Simulation summary

Task: estimate the PBEsol result for tetragonal Co$_{3}$Rh$_{2}$ in I4/mmm.
Answer: volume 11.8 Å³/atom

Task: estimate the PET-OMAD-S (machine-learned potential) result for tetragonal AuRu$_{2}$Y$_{3}$ in P4/mmm (under uniaxial strain of +3% in the [100] direction).
Answer: volume 20.3 Å³/atom

Task: estimate the PET-OMat-S+D3(BJ) (machine-learned potential) result for ZrSHCl in R3m (+2.4% uniaxial strain along [1-100]).
Answer: volume 16.8 Å³/atom

Q: What does LDA give for tetragonal Co$_{2}$LaGe$_{2}$ in I4/mmm?
A: The volume is 16.2 Å³/atom.

Q: What does PET-OMat-S (machine-learned potential) give for tetragonal AuPt$_{2}$Mg$_{3}$ in P4/mmm?
A: The volume is 16.5 Å³/atom.

Q: What does PET-OMat-S (machine-learned potential) give for Zn₃Y₂Mn in P4/mmm?
A: The volume is 19.9 Å³/atom.

Task: estimate the PBEsol result for RhAsSe in Pca21.
Answer: volume 17.3 Å³/atom

Q: What does PET-MAD-S 1.6 (machine-learned potential) give for cubic Ag$_{4}$Si in Im$\bar{3}$m?
A: The volume is 20.2 Å³/atom.

Q: What does HSE06 give for tetragonal SnZn$_{3}$SeTe$_{3}$ in P4/mmm?
A: The volume is 24.9 Å³/atom.

Task: estimate the r²SCAN result for Rb2HgF5 in P4/mmm.
Answer: volume 20.8 Å³/atom

Q: What does rVV10 give for monoclinic BClBrI in P2$_{1}$/m (under 2 GPa)?
A: The volume is 27.2 Å³/atom.

Q: What does PBEsol give for monoclinic CdZnSr$_{2}$O$_{2}$S$_{2}$ in Cm?
A: The volume is 20.3 Å³/atom.

Q: What does LAK give for trigonal RuPbTeO$_{6}$ in P312 (under 10 GPa)?
A: The volume is 13.3 Å³/atom.

Task: estimate the r²SCAN result for tetragonal SnSi$_{3}$ in P$\bar{4}$m2 (under 1 GPa).
Answer: volume 23.1 Å³/atom

Task: estimate the rSCAN result for LaScOs in P4/nmm.
Answer: volume 23.4 Å³/atom

Q: What does LDA give for cubic BiNiLa in F$\bar{4}$3m?
A: The volume is 23.7 Å³/atom.

Q: What does rigid-ion Morse (force field) give for rhombohedral SnMgO$_{3}$ in R32?
A: The volume is 11.4 Å³/atom.

Q: What does SG4 give for Ba2SrMg in Cmmm?
A: The volume is 48.6 Å³/atom.

Q: What does HSE06+D3 give for orthorhombic S in Cmme (under 1 GPa)?
A: The volume is 23.6 Å³/atom.
In the lab, S (Fddd) at ambient pressure shows a volume of 25.76 Å³/atom (298 K, diffraction).

Q: What does Tersoff (force field) give for tetragonal BeO in P4$_{2}$/mnm (+2% (110) biaxial strain)?
A: The volume is 8.2 Å³/atom.
In experiments on unstrained BeO (P42/mnm), the volume is 6.97 Å³/atom (diffraction).

Task: estimate the rVV10 result for rhombohedral In$_{2}$Sb$_{2}$S$_{3}$Se$_{3}$ in R3m.
Answer: volume 25.8 Å³/atom

Q: What does PET-OMAD-S+D3(BJ) (machine-learned potential) give for tetragonal GaCu$_{2}$BS$_{4}$ in I$\bar{4}$ (under uniaxial strain of +4.5% in the [100] direction)?
A: The volume is 15.7 Å³/atom.

Q: What does r²SCAN give for monoclinic TiLa$_{2}$CaO$_{6}$ in C2/m?
A: The volume is 13.6 Å³/atom.

Task: estimate the PBEsol result for rhombohedral SnPd$_{2}$Au$_{2}$Sb in R3m.
Answer: volume 20.5 Å³/atom